## Heusler InCo₂Fe [Fm3̄m]
SevenNet-0 (machine-learned potential) results
formation energy: 0.04 eV/atom

## TiPbAs₂O₈ [C2/m], +4.5% (010) biaxial strain
HSE06 results
volume: 15.3 Å³/atom

## Si₂HCl₅ [P2₁/c], under 0.5 GPa pressure
HSE06+D3(BJ) results
calculated band gap: 5.96 eV

## lutetium indium lead chloride (LuInPbCl₆) [P312]
SCAN results
remark: doubtful: it includes the strain energy of another functional's geometry
formation energy: -1.79 eV/atom

## Mn-Pt-Co-Sn compound MnPtCoSn [F4̄3m], under 4 GPa pressure
PBEsol results
magnetic moment: 1.32 μB/atom

## C₉H₆AuClN₃PS₃ [P1̄], under 2 GPa pressure
rVV10 results
volume: 12.5 Å³/atom
measured: C9H6AuClN3PS3 (P-1) at ambient pressure: volume = 14.03 Å³/atom (100 K, diffraction)

## BiCs₆SbS₆ [R3m]
PBEsol results
shear modulus (Hill average): 3.96 GPa
Young's modulus (Hill average): 10.68 GPa
elastic constant C11: 15.22 GPa
elastic constant C12: 4.81 GPa
elastic constant C13: 12.91 GPa

## CaCdZnSi2 [I-4m2]
r2SCAN results
volume: 19.8 Å³/atom

## hafnium boride (Hf₃B₄) [Immm], under 5 GPa pressure
HSEsol results
volume: 11.2 Å³/atom

## titanium tin niobium sulfide (TiSn₂NbS₈) [P3m1]
rVV10 results
bulk modulus: 40 GPa

## Ti-Ga compound TiGa₇ [Fm3̄m], cell parameters taken from TiAl₇
HSEsol results
density of states within about 0.2 eV of the Fermi level: 0.434 states/eV per atom

## copper niobium antimonide (CuNb₂Sb₃) [P4̄m2]
PBEsol+DMFT results
largest lasting moment of a d shell in the paramagnet: 0.165 μB
largest instantaneous moment of a d shell: 1.767 μB
mass enhancement of the quasiparticles: 1.135

## C20H14F4O4 [P-1], at 0.5 GPa
r2SCAN+D3(BJ) results
change in volume: -4.091 %

## B1 niobium carbide
BLYP results
remark: without LO-TO splitting
highest zone-center phonon: 471 cm-1
measured: zone-centre TO phonon = 17 THz (zone-centre optical mode, TO and LO not distinguished)

## UGeS [P4/nmm]
PBEsol results
formation energy: -1.00 eV/atom

## Pt-Ag compound Pt₅Ag [P6̄2m]
SevenNet-l3i5 (machine-learned potential) results
shear modulus (Hill average): 48.38 GPa
Young's modulus (Hill average): 130.5 GPa
elastic constant C11: 180.0 GPa
elastic constant C12: 92.56 GPa
elastic constant C13: 127.4 GPa
elastic constant C33: 316.4 GPa

## lead calcium sulfide (PbCa₃S₄) [Cmmm]
HSE06 results
formation energy: -1.85 eV/atom

## Hf-Cr-Au compound HfCrAu₆ [P4/mmm]
PBEsol results
remark: not the ground state
magnetic moment: 0.59 μB/atom

## niobium rhodium aluminum antimonide (Nb₂Rh₂AlSb) [I4̄2d]
LDA results
remark: doubtful: it includes the strain energy of another functional's geometry
formation energy: -0.53 eV/atom

## Hf-Fe-Pd compound HfFe₂Pd₉ [P4/mmm], -1% (110) biaxial strain
HSE12s results
magnetic moment: 0.77 μB/atom

## ordered WS₁.₅Se₀.₅ [Cm], +1.2% (100) biaxial strain
GFN1-xTB (tight binding) results
remark: doubtful: it relaxed to a cell whose proportions differ from the given one's by over 8%
volume: 17.7 Å³/atom

## Mo5Rh3Ni2 [Cm], at 10 GPa
MACE-MPA-0 (machine-learned potential) results
volume: 13.7 Å³/atom

## HgGaBr4 [P-1], +4.5% biaxial strain in the (001) plane
TASK results
calculated band gap: 3.35 eV

## W2Pb2S5Se3 [P3m1], on the lattice of W2Sn2S5Se3
r2SCAN+rVV10 results
remark: doubtful: a control may not isolate what it is meant to, or may not be quite as described
mean distance to the nearest neighbour: 2.595 Å
mean distance from the Pb site to its 6 nearest neighbours: 2.820 Å

## Mg-Ir-Al compound Mg₅Ir₆Al [Immm]
r2SCAN results
volume: 14.5 Å³/atom

## ordered RuSi₀.₇₅Ge₀.₂₅ [R3]
r2SCAN results
volume: 13.3 Å³/atom

## MgCdSi2As4 [Fmm2]
r2SCAN results
volume: 23.6 Å³/atom

## Ti4W5 [P-3m1]
PET-OMAD-S (machine-learned potential) results
lowest optical phonon at the zone centre (negative if imaginary): 60.62 cm⁻¹

## tantalum tin sulfide (TaSn₂S₆) [R3̄]
rVV10 results
remark: without LO-TO splitting
highest zone-center phonon: 338 cm-1

## cobalt gallium tin germanide (Co₃Ga₂SnGe) [C2/c], non-spin-polarized
PBEsol results
density of states within about 0.4 eV of the Fermi level: 0.625 states/eV per atom
energy relative to the ferromagnetic start: 0.62 meV per Co atom

## LiH2OCl [Pmma]
LDA results
volume: 10.1 Å³/atom
measured: LiH2OCl (Cmcm): volume = 11.26 Å³/atom (173 K, diffraction)

## Ca₃SO₆ [R3̄]
HSE06 results
electron effective mass: 0.87 m_e